Mn5CoPt2 (I4/mmm); GGA-PBEsol (remark: doubtful); electronic DOS in a window of about ±0.4 eV centered on the Fermi energy 1.095 states/eV per atom; spin polarization near E_F 22.56 %; Voigt–Reuss–Hill shear modulus 161.8 GPa; E_VRH 388.8 GPa; highest Γ-point phonon frequency of the simulation cell 289.2 cm-1; maximum local spin moment 2.517 Bohr magnetons
Lu2 Sb1 Te1 (#160); rSCAN; electronic DOS in a window of about ±0.2 eV centered on the Fermi energy 0.549 states/eV per atom; mean carrier speed at the Fermi energy 3.839 10⁵ m/s
CaSrSb2As2 (Pm), on the lattice of BaSrSb2As2; GGA-PBEsol; theoretical E_gap 0.0 eV
ordered BaPdSi₀.₅Ge₂.₅ (#38); BLYP; formation enthalpy -0.5 eV/atom
At1 H4 N1 (#44), biaxially strained by +1% in the (001) plane; r2SCAN meta-GGA; strain energy 0.203 meV atom⁻¹; avg. in-plane stress (+ = tension) 0.183 GPa
ordered Cd₀.₂₅Zn₀.₇₅Te₀.₇₅S₀.₂₅ (#38); GGA-PBEsol; electron band mass 0.10 m_e
Br6 Ga1 In2 Na1 (#148); HSE06 hybrid DFT; average volume per atom 32 Å^3/atom
Hf2 Nb1 Rh6 Zn3 (#71), uniaxial strain ε = -2.25% along [010]; r2SCAN meta-GGA; electronic DOS in a window of about ±0.4 eV centered on the Fermi energy 0.413 states/eV per atom; strain energy 2.568 meV atom⁻¹; axial stress under uniaxial loading (tensile positive) -2.809 GPa
Br4 I2 K2 Te1 (#87); GGA-PBEsol; wavenumber of the lowest-lying optical phonon at the Brillouin zone centre (negative if imaginary) 18.48 cm-1; average ε_∞ 4.693; zero-frequency electronic refractive index (directional average) 2.166; optical anisotropy Δn (n_e − n_o) 0.199
monoclinic WO₃ (#14), under 5 GPa pressure; LAK; theoretical E_gap 2.7 eV [measured: WO3 (P21/c): band gap = 2.7 eV (n-type)]
Ga1 La1 Pd1 Sn1 (#160); GGA-PBEsol; incompressibility 84 GPa
Ruddlesden–Popper Cs2CdCl4 (I4/mmm); HSE06 hybrid DFT; lattice parameter a 5.334 Å; lattice constant c 17.02 Å; crystallographic density D_x 3.567 g/cm^3; mean nearest-neighbour (NN) spacing 2.877 Å [measured: a = 5.26, c = 16.88 Å (diffraction)]